Calculated properties

Compound & Space group & Case & Method & Remark & Computed VBM–CBM gap [eV] & experiment \\
\hline
ordered In0.5Ga0.5Sb & P3m1 & - & r²SCAN0 & doubtful: the run may have ended in a false, metastable or unconverged electronic or spin state & 0.34 & In0.5Ga0.5Sb (alloy, F-43m): band gap 0.43 eV \\
BeZnO2 & P3m1 & -0.5% uniaxial strain along [1-100] & GW (G0W0 from PBE) & - & 4.03 & - \\
Ti2CoSi & F-43m & biaxial ε∥ = +2%, (001) plane & LDA & - & 0.00 & - \\
Sb2SSeI2 & Pmn21 & biaxial ε∥ = -2%, (001) plane & PBEsol+D3(BJ) & - & 1.31 & - \\
Pb2Hg2SeTe3 & Cm & - & PBEsol & - & 0.54 & - \\
hexagonal lanthanum(III) oxide & P-3m1 & +2% strain applied along the [11-20] axis & GW (G0W0 from PBE) & - & 5.08 & unstrained La2O3 (P-3m1): band gap 5.4 eV \\
Ru11Rh & Pmm2 & - & LDA & - & 0.00 & - \\
ordered Sn0.5Ge0.5S2 & P3m1 & - & GW (G0W0 from PBE) & - & 1.42 & - \\
GeSe & - & sheet, +1.6% biaxial strain in its plane & PBEsol & - & 1.02 & - \\
Al4AsSb3 & Cm & -1.5% biaxial strain in the (010) plane & PBE0 & - & 1.93 & - \\
ScIn2YN4 & P3m1 & biaxial ε∥ = +3%, (11-20) plane & PBEsol & - & 0.69 & - \\
ilmenite-type MnNiO3 & - & +4.5% strain applied along the [1-100] axis & HSE06 & not the ground state & 2.16 & MnNiO3 (rhombohedral, R-3): band gap 2.2 eV (nanostructure, UV-visible absorption) \\
orthorhombic platinum monosilicide & Pnma & +2% strain along the [010] axis, no transverse cell relaxation & PBEsol & - & 0.00 & unstrained PtSi (B31, Pnma): band gap 0 eV (a metal, no gap) \\
Sb2STe2 & - & ultrathin sheet, in-plane εxx = εyy = +1.5% & r²SCAN+D3(BJ) & - & 0.92 & - \\
MgScAlO4 & R3m & +1.6% strain applied along the [11-20] axis & PBE & - & 4.10 & - \\
Sc3BiO6 & R3 & +1.5% strain along the [0001] axis, no transverse cell relaxation & HSE06 & - & 4.26 & - \\
Mg2Pb3S4Se & Imm2 & biaxial ε∥ = +2%, (001) plane & rev-vdW-DF2 & - & 1.02 & - \\
MgSnGe2N4 & Cm & pressure: 20 GPa & HSE06@PBE & - & 1.65 & - \\
NbWGeSi3 & Amm2 & biaxial ε∥ = +2.4%, (100) plane & PBE & - & 0.00 & - \\
SrC2N2Te2 & C2/c & - & HSE06@PBE & - & 3.24 & - \\
HgSiO3 & C2/m & at 6 GPa & AM05 & - & 0.56 & - \\
TiSn3Se8 & P-3m1 & -1% uniaxial strain along [1-100] & PBE+D3(BJ) & - & 0.00 & - \\
SrPbHfTiO6 & Pm & pressure: 6 GPa & LDA & - & 2.21 & - \\
NaCuCl2 & P4/mmm & - & B3LYP & - & 2.55 & - \\
niobium iron antimonide (NbFeSb) & F-43m & +3% strain applied along the [001] axis & GLLB-SC & - & 1.12 & unstrained NbFeSb (F-43m): band gap 0.41 eV (room-temperature FTIR reflectance) \\
ordered W0.5Mo0.5S2 & - & ultrathin sheet, +2% uniaxial strain along the shortest lattice vector & LAK & - & 1.89 & - \\
PbZnSeTe & P3m1 & - & r2SCAN & - & 0.72 & - \\
LaPd3B & Pm-3m & pressure: 8 GPa & LAK & - & 0.00 & - \\
NaLaZr2O6 & I-42m & biaxial ε∥ = -3%, (001) plane & PBE & - & 3.81 & - \\
GaAl5Sb6 & Pm & - & PBE0@PBE & - & 2.09 & - \\
ordered GaTe0.25Se0.75 & P2/m & - & r²SCAN+D3(BJ) & - & 1.08 & - \\
MoSSe & P-3m1 & +1.5% uniaxial strain along [0001] & GFN1-xTB (tight binding) & doubtful: it relaxed to a cell whose proportions differ from the given one's by over 8% & 1.01 & MoSSe (P3m1): optical gap 1.78 eV (film, 1 layer, 0 K, photoluminescence of the neutral exciton) \\